compound & symmetry & system & theory & remark & result & measured \\
\hline
KAlSTe & No. 25 & at p = 4.5 GPa & DFT-r2SCAN & - & maximum first-shell bond length around potassium 3.223 Å; dilatation ΔV/V -10.35 % & - \\
AuSnTeSe & No. 160 & - & DFT-PBE & - & average DOS within approximately ±0.2 eV of the Fermi level 0.432 states/eV per atom; mean Fermi speed 7.744 10⁵ m/s & - \\
CsNaHI & P4mm & - & WC & - & lowest ω$_{opt}$(Γ) (< 0 if imaginary) 32.51 1/cm & - \\
HfZr$_3$O$_8$ & No. 121 & - & DFT-PBEsol & - & formation energy -3.57 eV per atom & - \\
Hf$_4$SeS$_3$Te$_4$ & - & free-standing 2D crystal, isotropic in-plane strain of +2% & DFT-PBE & doubtful & E$_{vac}$ − E$_F$ 4.64 eV & - \\
Zn$_2$SSe & No. 156 & - & HSE06@PBE & - & calculated minimum vertical band gap 2.420 eV & - \\
Ti3Zn5 & P4/mmm & - & r²SCAN+rVV10 & doubtful & largest local spin magnetic moment μ$_{spin}$ 0.798 μB & - \\
Fe$_2$CoNi & No. 166 & - & MEAM (force field) & - & bulk modulus K 193 GPa & - \\
PbZnS$_2$ & No. 166 & -3% equibiaxial strain in (0001) & rev-vdW-DF2 & - & cell parameter a 3.807 Å; length of lattice vector c 47.35 Å; density 5.643 g cm⁻³; mean nearest-neighbour distance 2.478 Å; distance from lead to the closest atom in its first coordination shell 2.667 Å; maximum first-shell bond length around lead 2.667 Å & - \\
Ca$_6$BiSiN$_2$ & No. 225 & - & DFT-r2SCAN & - & average DOS within approximately ±0.2 eV of the Fermi level 0.487 states/eV per atom & - \\
Sn$_2$S$_3$Te & No. 156 & - & optB88-vdW & - & formation energy -0.41 eV per atom & - \\
wurtzite copper(I) iodide & - & +1% [0001] uniaxial strain & DFT (LDA) & - & average volume per atom 25.4 Å³ per atom & unstrained CuI (P63mc): volume 28.51 Å³/atom (diffraction) \\
defect chalcopyrite cadmium gallium telluride & - & - & DFT-PBEsol & - & average volume per atom 31.4 Å³ per atom & volume 31.32 Å³/atom (diffraction) \\
C$_5$Ge$_3$Si$_2$ & No. 8 & - & DFT-PBE & - & m$_e$* 0.33 m_0 & - \\
RuFeSe$_4$ & No. 10 & - & MACE-MPA-0 (machine-learned potential) & - & formation energy -0.33 eV per atom & - \\
ZnMn$_2$O$_4$ (zinc manganite) & No. 74 & biaxially strained by +1% in the (001) plane, cell otherwise fixed & DFT-PBE & - & magnetic moment 0.29 μB/atom & - \\
Si$_6$C$_5$Ge & No. 8 & - & DFT-PBEsol & - & distance from silicon to the closest atom in its first coordination shell 1.853 Å; maximum first-shell bond length around silicon 2.259 Å & - \\
NiRu$_2$ & No. 164 & - & DFT (LDA) & - & formation energy 0.16 eV per atom & - \\
MnFe$_5$Ni$_6$ & No. 123 & - & MEAM (force field) & without LO-TO splitting & maximum zone-center phonon frequency (no LO-TO splitting) 267 1/cm & - \\
MoTiS4 & P-3m1 & +1.5% biaxial strain in the (0001) plane & PBE+D3(BJ) & - & average volume per atom 18.2 Å³ per atom & - \\
Ti$_2$NbN$_3$ & No. 71 & - & DFT-PBEsol & - & average DOS within approximately ±0.2 eV of the Fermi level 0.422 states/eV per atom & - \\
Mg$_2$CdZnTe$_4$ & No. 156 & ordering with P3m1 symmetry, 20% of pairs unlike & DFT-PBEsol & - & cell parameter a 4.488 Å; length of lattice vector c 14.78 Å; density 4.747 g cm⁻³; mean nearest-neighbour distance 2.730 Å & - \\
cubic Li3Bi & Fm-3m & - & DFT-PBEsol & - & cell parameter a 6.645 Å; density 5.202 g cm⁻³; mean nearest-neighbour distance 2.877 Å & a = 6.722 Å (Fe3Si type), density 5.03 g/cm³ (X-ray density) \\
ZrTi3Si8 & Amm2 & +1.5% uniaxial strain along [100], other dimensions held & DFT-PBEsol & doubtful: the average over energy may be far from the value at the Fermi level itself, and can even change the other way & average DOS within approximately ±0.4 eV of the Fermi level 0.289 states/eV per atom & - \\